Calculated properties

Q: What does DFT-r2SCAN give for Pb4HgPd [I422] (-2% uniaxial strain along [001])?
A: The calculated bandgap is 0.00 eV.

Task: estimate the DFT-PBE result for Mn3Ti2Si [P63/mmc].
Answer: ΔHf -0.48 eV atom⁻¹

Task: estimate the DFT-PBE result for GeSi8C3 [Cm] (+2% uniaxial strain along [001]).
Answer: unit cell dimension a 9.692 Å, lattice parameter b 3.380 Å, unit-cell parameter c 12.24 Å, crystallographic density Dx 2.797 g/cm^3, mean nearest-neighbour distance 1.962 Å and min. C–1NN distance 1.618 Å

In the lab, unstrained SnS (orthorhombic, distorted NaCl) shows a band gap of 1.09 eV (300 K, direct).
Q: What does mBJ+SOC give for rock salt SnS (+1% biaxial strain in the (001) plane) (remark: doubtful: the gap is so narrow that the bands may be crossed or inverted)?
A: The calculated bandgap is 0.11 eV.

Task: estimate the DFT-PBEsol result for ordered Si0.5Ge0.5 [Cm] (+2.4% uniaxial strain along [010], other dimensions held).
Answer: mean nearest-neighbour distance 2.393 Å, min. Ge–1NN distance 2.408 Å and maximum first-shell Ge–neighbour separation r_max 2.470 Å

Q: What does DFT-PBE give for Al3ScZn2O8 [R-3m]?
A: The calculated bandgap is 3.74 eV.

As measured, PtO2 (P-3m1) has a band gap of 1.8 eV (nanostructure, quoted from Jin et al.).
Q: What does DFT-r2SCAN give for α-PtO2 [P-3m1] (+3.6% biaxial strain in the (0001) plane)?
A: The calculated bandgap is 1.29 eV.

Task: estimate the DFT-PBEsol result for ordered In0.2Ga0.4Al0.4Sb [Imm2].
Answer: bulk modulus 51 GPa

Q: What does DFT-r2SCAN give for an isolated sheet of SnZrTe4?
A: The work function φ is 5.51 eV.

Q: What does SevenNet-0 (machine-learned potential) give for SnAg4Mg [F-43m]?
A: The bulk modulus is 72 GPa.

Q: What does DFT-r2SCAN give for Hf2TaNb2C5 [C2/m] (+2.25% shear strain between [100] and [010])?
A: The N(E) within ~0.2 eV of EF is 0.304 states/eV per atom, the total energy per atom referenced to zero strain is 4.449 meV atom⁻¹ and the shear stress is 5.468 GPa.

Q: What does LDA (VWN) give for Nb2CN [Imma]?
A: The N(E) within ~0.4 eV of EF is 0.374 states/eV per atom.

In experiments on ScLaO3 (Pnma), the band gap is 6.0 eV (onset of optical conductivity).
Task: estimate the r2SCAN+rVV10 result for ScLaO3 [P3m1].
Answer: calculated Eg (direct) 4.226 eV

Q: What does PET-OMAD-S (machine-learned potential) give for ordered Ti5Ge2.5Si0.5 [Amm2] (+3% biaxial strain in the (100) plane)?
A: The total energy per atom referenced to zero strain is 27.39 meV atom⁻¹ and the mean in-plane stress σ∥ (positive = tensile) is 8.955 GPa.

Q: What does DFT (LDA) give for Ge2Sc2Te5 [P-3m1]?
A: The directionally averaged hole effective mass (harmonic mean) is 0.515 mₑ.

Q: What does DFT-PBEsol give for Al2Ga4As5Sb [Pm]?
A: The polycrystalline shear modulus in the Voigt-Reuss-Hill approximation is 38.49 GPa and the VRH Young's modulus is 96.41 GPa.